| Formula | Symmetry | Case | Theory | Remark | Result | measured |
|---|---|---|---|---|---|---|
| RbRuO3 (rubidium ruthenium oxide) | P21/c | on the lattice of KRuO3 | DFT-PBEsol | doubtful | highest spin magnetic moment among all atomic sites 0.462 μ_B | - |
| BaMnSb2O8 | C2/m | on the lattice of BaMnAs2O8 | DFT-r2SCAN | - | highest spin magnetic moment among all atomic sites 2.775 μ_B | - |
| BiVF6 (bismuth vanadium fluoride) | R-3 | - | TASK | - | highest spin magnetic moment among all atomic sites 1.970 μ_B | - |
| AgFe2SbTe4 | Aem2 | - | DFT-HSE06 | - | highest spin magnetic moment among all atomic sites 3.343 μ_B | - |
| Cr2OTeBr2 | Pmmn | at 1 GPa | HSE12 | - | highest spin magnetic moment among all atomic sites 3.315 μ_B | - |
| cuprous chromite | P63/mmc | - | DFT-r2SCAN | - | highest spin magnetic moment among all atomic sites 2.744 μ_B | CuCrO2 (R-3m): ordered moment = 2.8 μB (for Cr, give or take 0.2, the largest moment of an elliptical helix, at 5 K, by neutron diffraction, on a single crystal) |
| gamma-manganese(II) sulfide | - | spins 90° spiral | DFT-HSE06 | - | highest spin magnetic moment among all atomic sites 4.478 μ_B | MnS (wurtzite, P63mc): ordered moment = 5 μB (for Mn) |
| RaMoF6 (radium molybdenum fluoride) | R-3m | - | DFT-r2SCAN | - | highest spin magnetic moment among all atomic sites 1.733 μ_B | - |
| CrAuSe4 | P2/m | spins up-up-down | DFT (LDA) | - | highest spin magnetic moment among all atomic sites 2.504 μ_B; ΔE relative to the FM-initialised state -41.03 meV per Cr atom | - |
| NaLi2CrF6 (sodium lithium chromium fluoride) | R-3 | on the lattice of NaLi2MoF6 | DSH | - | highest spin magnetic moment among all atomic sites 2.928 μ_B | - |
| V3GaO8 | Cm | spins ferromagnetic | DFT-r2SCAN | - | highest spin magnetic moment among all atomic sites 0.989 μ_B | - |
| CrInF6 (chromium indium fluoride) | R-3 | - | RS-DDH | - | highest spin magnetic moment among all atomic sites 2.859 μ_B | - |
| Ca2NiAsO6 | I4/m | - | DFT-r2SCAN | - | highest spin magnetic moment among all atomic sites 1.300 μ_B | - |
| Er-V compound ErV2 | P6/mmm | - | PBEsol+SOC | - | highest spin magnetic moment among all atomic sites 2.368 μ_B; highest atom-resolved orbital moment mL in absolute value 2.936 μ_B | - |
| C12H10CuN12 | P-1 | -0.75% biaxial strain in the (001) plane | r2SCAN+D4 | - | highest spin magnetic moment among all atomic sites 0.678 μ_B | - |
| BaMn4O7 (barium manganese oxide) | P63/m | - | DFT-HSE06 | not the ground state | highest spin magnetic moment among all atomic sites 4.062 μ_B | - |
| LiTl2CoF6 (lithium thallium cobalt fluoride) | C2/c | - | DFT-r2SCAN | - | highest spin magnetic moment among all atomic sites 3.210 μ_B | - |
| Cs2FeBrF6 | I4/mmm | spins alternating (101) planes | DFT-PBEsol | - | highest spin magnetic moment among all atomic sites 4.058 μ_B; energy relative to the ferromagnetically initialized state -164.7 meV per Fe atom | - |
| FeMnSb2O8 | Cmmm | - | DFT-HSE06 | - | highest spin magnetic moment among all atomic sites 4.271 μ_B | - |
| FeIr2 | C2/m | spins parallel | DFT-r2SCAN | - | highest spin magnetic moment among all atomic sites 3.139 μ_B | - |
| β-oxygen | - | -1% biaxial strain in the (0001) plane | r2SCAN+D3(BJ)+SOC | - | highest spin magnetic moment among all atomic sites 0.832 μ_B; highest atom-resolved orbital moment mL in absolute value 0.000 μ_B | - |
| MnCoF6 (manganese cobalt fluoride) | R-3 | - | WC | - | highest spin magnetic moment among all atomic sites 2.801 μ_B | - |
| CsRb2IrO4 (cesium rubidium iridium oxide) | I-4m2 | - | SCAN+rVV10 | - | highest spin magnetic moment among all atomic sites 0.945 μ_B | - |
| SnReSSe3 | Pm | - | r2SCAN+rVV10 | doubtful | highest spin magnetic moment among all atomic sites 1.306 μ_B | - |
| MnNiV2O7 (manganese nickel vanadium oxide) | C2 | -4.5% uniaxial strain along [001] | DFT-PBEsol | not the ground state | highest spin magnetic moment among all atomic sites 3.867 μ_B; strain energy 8.345 meV per atom; applied uniaxial stress (σ > 0 for tension) -4.997 GPa | - |
| murdochite-type Mg6MnO8 | - | +0.5% uniaxial strain along [001] | DFT-r2SCAN | - | highest spin magnetic moment among all atomic sites 2.662 μ_B | - |
| CaCoS2O8 | C2/m | +1% uniaxial strain along [100], other dimensions held | BEEF-vdW | - | highest spin magnetic moment among all atomic sites 2.666 μ_B | - |
| Er-Au-Cu compound ErAuCu4 | F-43m | - | DFT-PBEsol | - | highest spin magnetic moment among all atomic sites 2.594 μ_B | - |
| VGaF3 (vanadium gallium fluoride) | Pm-3m | -2% biaxial strain in the (001) plane | DFT-HSE06 | - | highest spin magnetic moment among all atomic sites 2.385 μ_B; strain energy 6.595 meV per atom; ⟨σ∥⟩ (tension positive) -3.888 GPa | - |
| CsUZrTe5 (cesium uranium zirconium telluride) | Pmma | +2.25% shear strain between [001] and [010] | HISS | - | highest spin magnetic moment among all atomic sites 2.068 μ_B | - |
| Ca5Mn5O13 (calcium manganese oxide) | P4/m | - | DFT-HSE06 | not the ground state | highest spin magnetic moment among all atomic sites 3.383 μ_B | - |
| Sr2NiTeO6 | I4/m | - | LDA+U | not the ground state | highest spin magnetic moment among all atomic sites 1.786 μ_B | - |